DFT results

hybrid DFT (HSE06) gives K2PdTe2 in Cmc21 a density of 4.297 g/cm³, a mean distance to the nearest neighbour of 2.991 Å, a lattice constant a of 4.033 Å, a lattice constant b of 12.80 Å, a lattice constant c of 13.16 Å and a mean distance from Te to its 2 nearest neighbours of 2.655 Å.
DFT (r2SCAN) gives CaMgTe2O8 in P-3m1 a density of 4.053 g/cm³, a mean distance to the nearest neighbour of 1.886 Å, a lattice constant a of 5.687 Å, a lattice constant c of 6.548 Å and a mean distance from Te to its 4 nearest neighbours of 1.813 Å.
DFT (r2SCAN) predicts that PtPd4Ag3Au in Imm2 has a density of 13.19 g/cm³, a mean distance to the nearest neighbour of 2.800 Å, a lattice constant a of 3.935 Å, a lattice constant b of 8.534 Å, a lattice constant c of 8.556 Å and a mean distance from Ag to its 12 nearest neighbours of 2.835 Å.
DFT (r2SCAN) gives ordered Hf1.5Zr0.5O in Imma a density of 11.71 g/cm³, a mean distance to the nearest neighbour of 2.178 Å, a lattice constant a of 6.529 Å, a lattice constant b of 7.531 Å, a lattice constant c of 7.600 Å and a mean distance from Zr to its 3 nearest neighbours of 2.268 Å.
hybrid DFT (HSE06) predicts that Li3TaNb2Co3Al3 in Imm2 has a density of 7.015 g/cm³, a mean distance to the nearest neighbour of 2.542 Å, a lattice constant a of 4.160 Å, a lattice constant b of 12.48 Å, a lattice constant c of 5.884 Å and a mean distance from Ta to its 8 nearest neighbours of 2.551 Å.
DFT (r2SCAN) gives LaCdInGaAl4 in P4mm a density of 5.161 g/cm³, a mean distance to the nearest neighbour of 2.752 Å, a lattice constant a of 4.684 Å, a lattice constant c of 7.976 Å, a mean distance from Ga to its 5 nearest neighbours of 2.609 Å and a mean distance from In to its 5 nearest neighbours of 2.716 Å.
DFT-PBEsol gives GdYCuO4 in Cmcm a density of 7.216 g/cm³, a mean distance to the nearest neighbour of 2.099 Å, a lattice constant a of 5.428 Å, a lattice constant b of 11.68 Å, a lattice constant c of 5.428 Å and a mean distance from Gd to its 4 nearest neighbours of 2.257 Å.
DFT (r2SCAN) gives Ta8VMo3 in I4mm a density of 14.57 g/cm³, a mean distance to the nearest neighbour of 2.773 Å, a lattice constant a of 4.565 Å, a lattice constant c of 19.54 Å, a mean distance from Mo to its 8 nearest neighbours of 2.774 Å and a mean distance from V to its 8 nearest neighbours of 2.770 Å.
hybrid DFT (HSE06) predicts that MgZn2V2O8 in C2/m has a density of 4.435 g/cm³, a mean distance to the nearest neighbour of 1.783 Å, a lattice constant a of 9.872 Å, a lattice constant b of 5.974 Å, a lattice constant c of 5.766 Å and a β of the conventional cell of 122.0 °.
DFT (r2SCAN) gives NaTeAsO5 in P-1 a density of 4.406 g/cm³, a mean distance to the nearest neighbour of 1.826 Å, a lattice constant a of 5.847 Å, a lattice constant b of 6.690 Å, a lattice constant c of 7.103 Å and a mean distance from As to its 4 nearest neighbours of 1.704 Å.
r2SCAN+D3(BJ) gives ordered Hf0.5Zr0.5SeTe0.75S0.25 in Cm a density of 6.463 g/cm³, a mean distance to the nearest neighbour of 2.693 Å, a lattice constant a of 26.63 Å, a lattice constant b of 3.824 Å, a lattice constant c of 6.609 Å and a β of the conventional cell of 104.1 °.
hybrid DFT (HSE06) gives Li3AgCu2P2S8 in C2 a density of 3.099 g/cm³, a mean distance to the nearest neighbour of 2.189 Å, a lattice constant a of 7.773 Å, a lattice constant b of 10.04 Å, a lattice constant c of 7.887 Å and a β of the conventional cell of 90.21 °.
DFT (r2SCAN) predicts that Sc8Ru6CoRh in Cmmm has a density of 7.215 g/cm³, a mean distance to the nearest neighbour of 2.750 Å, a lattice constant a of 6.370 Å, a lattice constant b of 12.75 Å, a lattice constant c of 6.391 Å and a mean distance from Co to its 8 nearest neighbours of 2.752 Å.
DFT (r2SCAN) gives Si11Ge in C2 a density of 2.852 g/cm³, a mean distance to the nearest neighbour of 2.374 Å, a lattice constant a of 8.035 Å, a lattice constant b of 8.062 Å, a lattice constant c of 6.859 Å and a β of the conventional cell of 90.29 °.
DFT-PBEsol predicts that ordered CaMg5Al1.5Ga0.5 in C2 has a density of 2.112 g/cm³, a mean distance to the nearest neighbour of 2.854 Å, a lattice constant a of 9.493 Å, a lattice constant b of 10.74 Å, a lattice constant c of 8.072 Å and a β of the conventional cell of 115.1 °.
DFT (r2SCAN) predicts that ordered Cu2CdSn0.5Si0.5SSe3 in Cm has a density of 5.341 g/cm³, a mean distance to the nearest neighbour of 2.346 Å, a lattice constant a of 11.04 Å, a lattice constant b of 8.109 Å, a lattice constant c of 8.085 Å and a β of the conventional cell of 90.46 °.
hybrid DFT (HSE06) predicts that ordered Al0.5Ga0.5SbO4 in Cm has a density of 5.360 g/cm³, a mean distance to the nearest neighbour of 1.879 Å, a lattice constant a of 12.30 Å, a lattice constant b of 3.849 Å, a lattice constant c of 6.414 Å and a β of the conventional cell of 107.2 °.
DFT (r2SCAN) gives ordered Y3As0.5Sb0.5Bi2 in C2 a density of 7.199 g/cm³, a mean distance to the nearest neighbour of 3.042 Å, a lattice constant a of 7.632 Å, a lattice constant b of 13.19 Å, a lattice constant c of 7.611 Å and a β of the conventional cell of 109.4 °.
hybrid DFT (HSE06) gives Cs2ThI4Br2 in I4/mmm a density of 4.414 g/cm³, a mean distance to the nearest neighbour of 3.242 Å, a lattice constant a of 8.685 Å, a lattice constant c of 11.62 Å, a mean distance from I to its nearest neighbour of 3.079 Å and a mean distance from Br to its nearest neighbour of 2.803 Å.
DFT (r2SCAN) gives MnRh6Cd4In in Amm2 a density of 10.66 g/cm³, a mean distance to the nearest neighbour of 2.723 Å, a lattice constant a of 6.365 Å, a lattice constant b of 4.488 Å, a lattice constant c of 13.49 Å and a mean distance from In to its 8 nearest neighbours of 2.768 Å.
DFT (r2SCAN) predicts that Mg3RuPd2In3 in P-62m has a density of 7.285 g/cm³, a mean distance to the nearest neighbour of 2.781 Å, a lattice constant a of 7.635 Å, a lattice constant c of 3.302 Å and a mean distance from In to its 4 nearest neighbours of 2.737 Å.
DFT (r2SCAN) gives BaSr2Au3O6 in C2/m a density of 6.607 g/cm³, a mean distance to the nearest neighbour of 2.075 Å, a lattice constant a of 6.949 Å, a lattice constant b of 12.03 Å, a lattice constant c of 6.442 Å and a β of the conventional cell of 111.1 °.
DFT (r2SCAN) predicts that PdAg8 in I4/mmm has a density of 10.52 g/cm³, a mean distance to the nearest neighbour of 2.862 Å, a lattice constant a of 8.648 Å, a lattice constant c of 4.092 Å and a mean distance from Ag to its 12 nearest neighbours of 2.888 Å.
hybrid DFT (HSE06) predicts that ordered IrBiTe0.25S0.75 in R3 has a density of 12.40 g/cm³, a mean distance to the nearest neighbour of 2.541 Å, a lattice constant a of 8.916 Å, a lattice constant c of 10.67 Å, a mean distance from Te to its 4 nearest neighbours of 2.635 Å and a mean distance from S to its 4 nearest neighbours of 2.528 Å.
DFT (r2SCAN) predicts that Ga2Al3InN6 in P1 has a density of 5.038 g/cm³, a mean distance to the nearest neighbour of 1.915 Å, a lattice constant a of 5.523 Å, a lattice constant b of 5.528 Å, a lattice constant c of 5.535 Å and a mean distance from Al to its 4 nearest neighbours of 1.901 Å.
DFT (r2SCAN) predicts that Sr4BiSbO in Cmcm has a density of 5.288 g/cm³, a mean distance to the nearest neighbour of 2.879 Å, a lattice constant a of 7.080 Å, a lattice constant b of 17.47 Å, a lattice constant c of 7.082 Å and a mean distance from Bi to its 9 nearest neighbours of 3.523 Å.
DFT (r2SCAN) predicts that Ti2Ru6C in Fm-3m has a density of 9.927 g/cm³, a mean distance to the nearest neighbour of 2.190 Å, a lattice constant a of 7.818 Å and a mean distance from Ti to its 12 nearest neighbours of 2.765 Å.
DFT (r2SCAN) predicts that IrPd2AgO6 in R3 has a density of 8.593 g/cm³, a mean distance to the nearest neighbour of 2.016 Å, a lattice constant a of 5.283 Å, a lattice constant c of 14.61 Å and a mean distance from Pd to its 6 nearest neighbours of 2.112 Å.
Experiment gives GaN (wurtzite, P63mc) a density of 6.095 g/cm³ (300 K). r2SCAN+rVV10 gives GaN (gallium nitride) in P-6m2 a density of 5.297 g/cm³, a mean distance to the nearest neighbour of 1.850 Å and a mean distance from Ga to its 3 nearest neighbours of 1.850 Å.
DFT (r2SCAN) predicts that ordered SrCuSb0.5As0.5 in Imma has a density of 5.775 g/cm³, a mean distance to the nearest neighbour of 2.807 Å, a lattice constant a of 6.343 Å, a lattice constant b of 6.363 Å, a lattice constant c of 14.22 Å and a mean distance from As to its 4 nearest neighbours of 2.576 Å.
hybrid DFT (HSE06) gives Mg4SnTe2Se3 in Cm a density of 3.865 g/cm³, a mean distance to the nearest neighbour of 2.635 Å, a lattice constant a of 21.86 Å, a lattice constant b of 4.411 Å, a lattice constant c of 6.426 Å and a β of the conventional cell of 100.9 °.
In the lab, H4NBr (P4/nmm) shows a = 5.826, c = 4.136 Å (diffraction). In the lab, H4NBr (solid, Pm-3m) shows a density of 2.43 g/cm³ (298 K). HSE06+D3 predicts that tetragonal H4NBr has a density of 2.418 g/cm³, a mean distance to the nearest neighbour of 1.254 Å, a lattice constant a of 5.721 Å, a lattice constant c of 4.109 Å and a mean distance from Br to its 4 nearest neighbours of 2.366 Å.